LiEu3O4 (Pnma): theory against experiment

Density. Calculations give 7.69 g/cm³ with r2SCAN. In the lab it is 7.51 g/cm³ (single crystal, X-ray density).

Volume. Calculations give 14.23 Å³/atom with r2SCAN. In the lab it is 14.51 Å³/atom (diffraction).